Computed values

DFT-PBEsol gives zirconium germanate (ZrGeO₄) (space group P2₁/c, monoclinic) a formation enthalpy of -2.50 eV atom⁻¹.

DFT-PBE predicts that GeSiN₂O (space group Cm, monoclinic) (remark: doubtful: it includes the strain energy of another functional's geometry) has a formation enthalpy of -1.07 eV atom⁻¹.

PET-OMAD-S+D3(BJ) (machine-learned potential) gives LaOI (space group P4/nmm) an average volume per atom of 24.3 Å³ per atom. As measured, it has a volume of 26.12 Å³/atom (diffraction).

DFT-PBEsol predicts that As_Si (site 3 of 5) in W₄GeSi₇ (space group Amm2, orthorhombic) (1-in-14 replacement) has a D(E) averaged from about 0.4 eV below to about 0.4 eV above E_F of 0.189 states/eV per atom.

DFT-HSE06 predicts that neutral V_As (site 4 of 5) in Al₆PAs₅ (space group P3m1, trigonal) (48-atom supercell) (remark: doubtful) has a total spin magnetic moment of the cell of 0.500 μ_B and a highest spin moment of any atom of 0.037 μ_B.

DFT-PBEsol gives the (112̄0) facet of CuPt-ordered Ga₂AsSb (8.3 Å thick) an ionization potential of 4.73 eV.

PBE+D3(BJ) predicts that NbWN₂I₂ (space group Cm, monoclinic) has a formation enthalpy of -0.12 eV atom⁻¹.

DFT-PBEsol predicts that Ge_Al (site 5 of 8) in Al₄P₃As (space group Pm, monoclinic) (with 4.17% germanium) has a computed maximum gap around the Fermi energy of 1.314 eV and a computed electronic gap between occupied and empty levels of 0.000 eV.